Calculated properties

NbTaN2(010) surface (space group Pmm2), d_slab = 4.4 Å
functional: r2SCAN meta-GGA
calculated E_gap: 0.00 eV

Pb2Mg (space group P-6m2), Sb_Pb defect (next to 6 Mg and 6 Pb), 1 out of 16
functional: r2SCAN meta-GGA
remark: doubtful: it includes the strain energy of another functional's geometry
substitution energy: 0.01 eV

Ti2CN (space group R-3m), neutral V_Ti defect (next to 6 C), 32-atom supercell
functional: DFT (PBE)
mean outward relaxation of the nearest neighbours around the defect: 0.054 Å
largest displacement magnitude among host-lattice atoms: 0.068 Å

PtBaSi, (001) film, with a thickness of about 10 Å, orientation given in the ordered crystal's own axes
functional: DFT (PBEsol)
a: 6.618 Å
lattice constant b: 6.618 Å
average nearest-neighbor distance: 2.593 Å
thickness d from the bottommost to the topmost atom: 8.568 Å

ScGaN2 (space group Pmmn)
functional: DFT (PBE)
volume: 10.7 Å³ per atom

SnRh2(010) surface (space group Pnma), d_slab = 4.2 Å
functional: DFT (PBEsol)
WF: 4.73 eV

IrMn3N (space group R-3m)
functional: DFT (PBE)
remark: not the ground state
volume: 11.9 Å³ per atom
observed: IrMn3N (Pm-3m): volume 11.98 Å³/atom (diffraction)

Ti3SiO8 (space group C222)
functional: PW91
remark: doubtful
average electron effective mass: 0.83 m_0

Mg2GeO4 (space group Fd-3m), neutral V_O defect, relative to the pure elements, supercell of 28 atoms
functional: BLYP+D3
remark: doubtful: it includes the strain energy of another functional's geometry
energy of formation: 4.51 eV

HfSiO4 (space group P2)
functional: DFT (PBEsol)
remark: doubtful
formation energy per atom: -3.10 eV/atom
observed: HfSiO4 (I41/amd): formation enthalpy -2050 kJ/mol (powder, 298 K, drop solution calorimetry)

LaIrGe3 (space group I4mm), (100) surface, 6.7 Å film
functional: r2SCAN meta-GGA
remark: doubtful: it includes the strain energy of another functional's geometry
surface formation energy: 1.09 J m⁻²

cubic perovskite CsCaF3 (space group Pm-3m), neutral Ca-on-Cs antisite, 35-atom cell
functional: DFT (PBE)
remark: doubtful: the result may have an error that comes from the set-up or the analysis
maximum local spin moment: 0.053 μ_B